## VTe2 (space group C2/m), (001) surface, ending in Te over V
r²SCAN+rVV10 results
workfunction: 5.2 eV
experimental value: VTe2 (P-3m1): work function 4.7 eV (film, 1 layer, (001) face, 300 K, synchrotron photoemission)

## tetrataenite (NiFe), (001) facet, top layer Ni, then Fe
r2SCAN meta-GGA results
workfunction: 4.4 eV

## Zr2As2TeSe(001) (space group Imm2), top layer Te, then Zr
r2SCAN meta-GGA results
workfunction: 5.8 eV

## ZrErSb(101) (space group I4/mmm), top layer Sb, then Zr
r2SCAN meta-GGA results
workfunction: 4.3 eV

## InCuLa(11-21) (space group P-62m), top layer a half layer of CuIn, then 2 Cu
r2SCAN meta-GGA results
workfunction: 3.4 eV

## Sc3Rh5B2 (space group P4/mbm), (100) surface, ending in B over Rh
r2SCAN meta-GGA results
workfunction: 4.4 eV

## Pt3NaB(0001) (space group P6/mmm), top layer 3 Pt, then NaB2
r2SCAN meta-GGA results
workfunction: 5.3 eV

## Zr4PSe5(100) (space group C2/m), top layer 2 Se, then Zr
r2SCAN meta-GGA results
workfunction: 4.6 eV

## Al2Pt3Zr(0001) (space group P6_3/mmc), top layer a half layer of Pt, then Al
r2SCAN meta-GGA results
workfunction: 4.4 eV

## InY4S2(130) (space group Cmcm), top layer In, then Y
r²SCAN+rVV10 results
workfunction: 3.2 eV

## LaGeS3(001) (space group P2_1/c), top layer S, then GeS
r2SCAN meta-GGA results
workfunction: 5.3 eV

## ZnRu4Ti3(10-11) (space group R-3m), top layer Zn, then Ru
r2SCAN meta-GGA results
workfunction: 4.3 eV